Within SCAN+rVV10, tetragonal Pt2RhFe5 [I4/mmm] (remark: doubtful: it includes the strain energy of another functional's geometry) is found to have a formation energy from the elements of -0.3 eV/atom. Within r2SCAN, tetragonal Pt2NpGe2 [I4/mmm] (remark: not the ground state; doubtful: it relaxed to a cell whose proportions differ from the given one's by over 8%) is found to have a frequency of the lowest Γ-point optical mode (negative values denote imaginary frequencies) of -49.35 cm⁻¹. Within PBEsol, monoclinic Nb7Mo3 [C2/m] (remark: without LO-TO splitting) is found to have a highest optical phonon frequency at Γ of 245 cm⁻¹. Within r2SCAN, Ag3CuRu2 [Amm2] (+0.75% biaxial strain in the (001) plane) is found to have a magnetization M of 0.7 μB/atom. Within r2SCAN, CsCl-type nickel monoaluminide is found to have an average volume per atom of 12 Å³ per atom. In experiments on it, the volume is 11.96 Å³/atom (diffraction). tetragonal Co2UGe2 [P4/mmm] was studied in PBEsol, where its calculated band gap equals 0.0 eV. When Co2UGe2 (HT modification, P4/nmm) is measured, the band gap is 0 eV (a metal, no gap). CdZn6Se7 [R3m] (+0.75% biaxial strain in the (0001) plane) was studied in r2SCAN, where its electron effective mass equals 0.12 m_0. C4H5ClN2O4 [P21/c] (at 1.5 GPa) was studied in HSE06+D3, where its calculated band gap equals 4.8 eV. Sc2GaF9 [P-3m1] (-2.4% uniaxial strain along [0001]) was studied in HSE06, where its calculated band gap equals 9.0 eV. Within r²SCAN+D4, monoclinic C2H12N12O4 [C2/c] (under 1 GPa) is found to have a calculated direct gap Eg,dir of 2.314 eV. tetragonal In8Cd [I4/mmm] was studied in PBEsol, where its density equals 7.686 g/cm3, its avg. NN distance rNN equals 3.229 angstrom, its unit-cell parameter a equals 9.926 angstrom, its unit cell dimension c equals 4.521 angstrom and its average nearest-neighbor distance at the 12-coordinate Cd site equals 3.240 angstrom. Within PET-OMAD-S (machine-learned potential), tetragonal Nb5Se4 [I4/m] is found to have a formation energy from the elements of -0.8 eV/atom.